First-principles data

crystal, symmetry, functional, remark, result, experiment
ZnNiP2S6, Cc, hybrid DFT (HSE06), -, calculated least direct gap 2.78 eV, -
NaLaCuWO6, P2_1/m, hybrid DFT (HSE06), -, calculated least direct gap 3.72 eV; density 6.90 g/cm³, -
La3CuSiS7, P6_3, hybrid DFT (HSE06), -, calculated least direct gap 2.83 eV; density 4.51 g/cm³; energy above competing phases -53 meV/atom, -
BaPdSe2, Cmcm, r²SCANh, -, calculated least direct gap 1.02 eV; calculated band gap with spin-orbit coupling 0.99 eV; density 5.80 g/cm³; energy above competing phases 20 meV/atom, -
Ba4SiTe2, I-42d, hybrid DFT (HSE06), -, calculated least direct gap 1.06 eV; calculated band gap with spin-orbit coupling 1.04 eV, -
CdCl2, P-3m1, hybrid DFT (HSE06), -, calculated least direct gap 5.13 eV, "CdCl2 (R-3m): band gap 6.4 eV (single crystal, near-normal-incidence reflectance)"
CaAgSF, R-3m, hybrid DFT (HSE06), -, calculated least direct gap 2.54 eV; calculated band gap with spin-orbit coupling 2.51 eV, -
ScTh3N5, P3m1, HSEsol, -, calculated least direct gap 2.04 eV; calculated band gap with spin-orbit coupling 1.82 eV; density 9.20 g/cm³; energy above competing phases 160 meV/atom, -
NaAlSnP2, P3m1, hybrid DFT (HSE06), -, calculated least direct gap 2.03 eV, -
CuZn2Al3O8, R-3m, hybrid DFT (HSE06), -, calculated least direct gap 2.77 eV, -
Li3Eu3Te2O12, Ia-3d, hybrid DFT (HSE06), -, calculated least direct gap 3.51 eV, -
Hf2Ta2Ni4ZnSn3, P-42m, hybrid DFT (HSE06), -, calculated least direct gap 0.44 eV; calculated band gap with spin-orbit coupling 0.32 eV, -
CsScTe2, P6_3/mmc, hybrid DFT (HSE06), -, calculated least direct gap 2.19 eV; calculated band gap with spin-orbit coupling 1.26 eV, -
SrAl2Si2C4, P4/m, r²SCANh, -, calculated least direct gap 1.76 eV; calculated band gap with spin-orbit coupling 1.72 eV; density 3.79 g/cm³; energy above competing phases 44 meV/atom, -
KBi(BO3)2, R-3, HSE06+D3, -, calculated least direct gap 4.17 eV; calculated band gap with spin-orbit coupling 3.51 eV; density 4.68 g/cm³; energy above competing phases 74 meV/atom, -
Al2Si2O7, Fd-3m, DFT (r2SCAN), -, calculated least direct gap 5.14 eV, -
HgIr2S4, Fd-3m, hybrid DFT (HSE06), -, calculated least direct gap 2.02 eV; calculated band gap with spin-orbit coupling 1.85 eV, -
(CH4)(S8), P2, hybrid DFT (HSE06), -, calculated least direct gap 3.05 eV, -
Li4Mg2SiSe2, P-3m1, hybrid DFT (HSE06), -, calculated least direct gap 1.83 eV; calculated band gap with spin-orbit coupling 1.00 eV, -
Rb2WO4, I4/mmm, DFT (r2SCAN), -, calculated least direct gap 1.27 eV, -
FeRuAl4, F222, hybrid DFT (HSE06), -, calculated least direct gap 0.84 eV, -
Ho2Ge2O7, P41212, hybrid DFT (HSE06), 4f levels left out, calculated least direct gap 5.77 eV, -
IrAsS, Pmn2_1, hybrid DFT (HSE06), -, calculated least direct gap 2.32 eV; calculated band gap with spin-orbit coupling 1.62 eV, -
YIrO4, P2_1/c, DFT (r2SCAN), -, calculated least direct gap 0.23 eV, -